| Crystal | Symmetry | observed | Functional | Volume [Å³ per atom] |
|---|---|---|---|---|
| BaNb2O5 | I-4m2 | - | r2SCAN | 12.9 |
| BaSrTi2O6 | Amm2 | - | r2SCAN+rVV10 | 12.3 |
| NiBaSi3 | I4mm | - | r2SCAN | 18.5 |
| HgPSe2S | P-1 | - | rev-vdW-DF2 | 24.7 |
| Mo2BaP2 | I4/mmm | - | r2SCAN | 20.9 |
| Ba2OI2 | Ibam | - | r2SCAN+rVV10 | 35.4 |
| GdF3 | Fm-3m | - | r2SCAN | 11.0 |
| SnTh2Te | Fm-3m | - | r2SCAN+rVV10 | 28.9 |
| KHCO3 | P1 | - | r2SCAN | 12.9 |
| NO2BrF4 | C2/m | - | r2SCAN+D4 | 14.3 |
| Fe2OF3 | Amm2 | - | r2SCAN+U | 11.6 |
| NbOI2Cl | C2 | - | optB86b-vdW | 28.7 |
| Hg2SO4 | C2/c | Hg2SO4 (P2/c): volume 16.59 Å³/atom (295 K, diffraction) | r2SCAN+D4 | 17.4 |
| Mg2CuCsTe3 | Ama2 | - | r2SCAN+rVV10 | 33.2 |
| Zn4La | I4/mmm | Zn4La (Cmcm): volume 20.01 Å³/atom (296 K, diffraction) | r2SCAN | 19.4 |
| Lu2RbO2F3 | Cmmm | - | r2SCAN | 16.1 |
| SnPtSc | F-43m | SnPtSc (P-62c): volume 19.13 Å³/atom (diffraction) | r2SCAN | 21.6 |
| Cu3Li2NaTe3 | Imm2 | - | HSE06 | 20.2 |
| PbCuLa | P63mc | - | r2SCAN | 25.4 |
| Be2P2S6 | P-1 | - | r2SCAN+rVV10 | 18.7 |
| Al2AuLiTe4 | I-4 | - | r2SCAN | 29.9 |
| RbKI2Br4 | P2/m | - | r2SCAN+rVV10 | 37.2 |
| Pb2Pd | Pa-3 | Pb2Pd (I4/mcm): volume 22.95 Å³/atom (diffraction) | PBE | 26.8 |
| K2(HTeO3)2·H2O | P21 | - | r2SCAN | 15.3 |